First-principles data

When wolframite InNbO4 is calculated with DFT (r2SCAN), the single-crystal elastic constant C44 is 70.3 GPa and the single-crystal elastic constant C66 is 60.1 GPa.

When AsGa (r2SCAN-optimized structure) is calculated with hybrid DFT (HSE06), the theoretical E_gap is 1.36 eV. As measured, it has a band gap of 1.4 eV (zincblende).

When FLi is calculated with hybrid DFT (HSE06), the compression modulus is 74 GPa. When it is measured, the bulk modulus is 65 GPa (isothermal, static compression).

When scheelite F4GdLi is calculated with vdW-DF-cx, the spin magnetic moment μS on the gadolinium atom is 6.83 μB.

When 3C-SiC [F-43m] is calculated with PBE+D3, the highest zone-center phonon frequency with LO-TO splitting is 966 cm^-1 and the wavenumber of the LO mode at the zone centre is 966 cm^-1. Measurements on it find a zone-centre LO phonon of 971 cm⁻¹ (3C, single crystal, 298 K, Raman).

We ran rev-vdW-DF2 on NH4Cl [P-43m] and found that its compression modulus is 26 GPa. Experiment gives NH4Cl (solid, Pm-3m) a bulk modulus of 17.8 GPa (293 K, cubic, from single-crystal elastic constants).

We ran vdW-DF3-opt2 on chalcopyrite ZnGeAs2 [I-42d] and found that its lattice constant a is 5.704 angstrom and its c-axis lattice parameter is 11.276 angstrom. Experimentally, it has a = 5.672, c = 11.153 Å (chalcopyrite, 298 K).

We ran RPBE on ScCu2 [I4/mmm] and found that its formation energy is -0.26 eV atom⁻¹.

We ran optB86b-vdW on CaO6V2 [C2/m] and found that its mean atomic volume is 13.8 Å³/atom.

We ran r2SCAN+rVV10 on CrB-type YSi [Cmcm] and found that its formation energy is -0.93 eV atom⁻¹. In the lab, YSi (Cmcm) shows a formation enthalpy of -135 kJ/mol (298 K).

We ran r2SCANh on ZnMoO4 [P-1] and found that its theoretical minimum vertical gap between the valence and conduction bands is 4.95 eV. In the lab, it shows an optical gap of 3.96 eV (roughly, as the cut-off of a 2 mm thickness, at an unstated temperature, by optical transmission, on a single crystal).

We ran DFT (LDA) on orthorhombic InLiS2 and found that its theoretical E_gap is 2.20 eV. In the lab, it shows a band gap of 3.72 eV (orthorhombic wurtzite-type (beta-NaFeO2 type), single crystal, 80 K, optical absorption edge).